Computed values

trigonal SbAl₃N₂P₂ (space group P3m1) / PET-OMat-S (machine-learned potential) (remark: without LO-TO splitting) / highest-frequency Γ mode without LO–TO splitting 666 cm-1
Sc6AsN5 (space group P31m), +0.5% biaxial strain in the (0001) plane / r2SCAN / energy difference ΔE with respect to the unstrained lattice 0.302 meV per atom / avg. in-plane stress (+ = tension) 0.596 GPa
Y2SiSe (space group R-3m) / r2SCAN / theoretical energy band gap 0.00 eV
purple gold (AuAl₂), -1% axial strain in the [110] direction / EAM (force field) / cell volume per atom 20.0 Å3/atom; vs experimental value: unstrained AuAl2 (Fm-3m): volume 18.00 Å³/atom (diffraction)
rhombohedral Ti₃PtS₈ (space group R3̄m), at p = 3 GPa / LDA (remark: doubtful: the gap is so narrow that the bands may be crossed or inverted) / theoretical lowest direct bandgap 0.136 eV
InGaS3 (space group Cmc21), -2.4% biaxial strain in the (010) plane / r2SCAN+D3(BJ) / directionally averaged hole effective mass (harmonic mean) 0.854 m_0 / energy difference ΔE with respect to the unstrained lattice 11.96 meV per atom / avg. in-plane stress (+ = tension) -3.634 GPa
Mo2TiN (space group P63/mmc) / PBEsol (remark: doubtful) / c-axis lattice parameter 13.80 Å
orthorhombic Ba₂CaAs₂ (space group Cmc2₁) / PBEsol / ΔEf -1.14 eV/atom